Calculated properties

delta-WN(11-20) slab, 7.2 Å slab by DFT-PBE → vacuum work function 4.52 eV [experiment: WN (phase not stated): work function 5 eV (capacitor top electrode material)]
GaAl2As3 (Immm), (001) surface, 11.2 Å film by DFT (LDA) → vacuum work function 4.68 eV
CdH2O2, N at the O position (NO) in a sheet, site fraction 1/14 by DFT (LDA) (remark: doubtful) → vacuum work function 3.72 eV
rhombohedral Ta3Zr2(0001) slab (No. 166), 9.8 Å slab by DFT-PBE → vacuum work function 3.04 eV
rock-salt HfC (Fm-3m), (001) surface, 20.9 Å film by DFT-PBEsol → vacuum work function 4.18 eV [experiment: HfC (Fm-3m): work function 3.4 eV]
IrCuAl4 (I422), (100) surface, 9.0 Å film by DFT-r2SCAN → vacuum work function 4.30 eV
La, (0001)-oriented film, around 9 angstroms thick, outermost lanthanum swapped out for yttrium by DFT-r2SCAN → vacuum work function 3.34 eV
SnTi3Se8, neutral Se vacancy defect (VSe) (next to 3 Ti) in a sheet, simulation box of 36 atoms by DFT-PBE (remark: doubtful) → vacuum work function 5.08 eV
monoclinic Nb2TaN3(010) slab (No. 8), 8.8 Å slab by DFT-PBEsol → vacuum work function 4.23 eV
TaN (P-62m), (10-11) surface, 4.9 Å film by DFT-PBEsol → vacuum work function 4.02 eV [experiment: TaN (phase not stated): work function 4.3 eV (film, approximate, gate metal)]
tetragonal Ni2B(101) slab (No. 140), 4.9 Å slab by PBE+rVV10L → vacuum work function 5.02 eV
trigonal NbGeCSi(11-20) slab (No. 156), 5.5 Å slab by DFT-PBE → vacuum work function 3.94 eV
YCu2 (Imma), (100) surface, 6.4 Å film by DFT-r2SCAN → vacuum work function 3.66 eV
Cu2Sb-type MnAlGe (P4/nmm), (100) surface, 3.8 Å film by DFT-PBEsol → vacuum work function 4.53 eV
Pt2Mo-type Ni2V(001) slab, 11.3 Å slab by DFT-r2SCAN → vacuum work function 4.96 eV
Cu (Fm-3m), (110) surface, 6.3 Å film by DFT-r2SCAN → vacuum work function 4.37 eV [experiment: work function 4.5 eV (single crystal, (110) face, angle-resolved photoemission)]
trigonal NiPdSi(11-20) slab (No. 156), 7.9 Å slab by DFT-PBEsol → vacuum work function 4.95 eV
trigonal Bi2Se(10-10) slab (No. 164), 7.2 Å slab by DFT-PBEsol → vacuum work function 3.95 eV
hexagonal close-packed Zn(0001) slab, 7.0 Å slab by DFT-PBE → vacuum work function 4.20 eV [experiment: work function 4.4 eV (single crystal, (0001) face, photoemission)]
tetragonal SnZnIrRu(110) slab (No. 99), 4.4 Å slab by DFT-PBEsol → vacuum work function 4.64 eV
ZrSSe, Sb at the S position (SbS) in a sheet, site fraction 1/12 by DFT (LDA) (remark: doubtful) → vacuum work function 5.95 eV
orthorhombic SnCu2Ag(100) slab (No. 31), 4.4 Å slab by DFT-r2SCAN → vacuum work function 4.62 eV
tetragonal AgTi(100) slab (No. 129), 5.7 Å slab by optB86b-vdW → vacuum work function 3.87 eV
LuThAl6 (P-6m2), (11-20) surface, 9.4 Å film by DFT-r2SCAN → vacuum work function 3.77 eV
monoclinic VTiO4(010) slab (No. 7), 13.7 Å slab by DFT-PBEsol → vacuum work function 5.51 eV
Sn, (111)-oriented film, around 8 angstroms thick, outermost tin swapped out for germanium by DFT-PBE (remark: doubtful) → vacuum work function 4.15 eV
rhombohedral CoPtOSe(11-20) slab (No. 160), 9.4 Å slab by PBE+U → vacuum work function 4.90 eV
rhombohedral WPBr (No. 160), freestanding sheet, 5-layer stack by PBE+D3(BJ) (remark: doubtful) → vacuum work function 5.64 eV
half-Heusler NiMnAs(110) slab, 6.0 Å slab by DFT-PBE → vacuum work function 4.45 eV
AlCo, (001)-oriented film, film thickness ~12 Å, plane indexed on the ordered lattice, Ag replacing the outermost Al atoms by DFT-PBEsol → vacuum work function 4.62 eV
Bi2Te3, Zn substituting for Bi in a sheet, 7.14% Zn by PBEsol+D3(BJ) (remark: doubtful) → vacuum work function 5.32 eV
monoclinic NiCoSi2(001) slab (No. 4), 8.8 Å slab by AM05 → vacuum work function 4.58 eV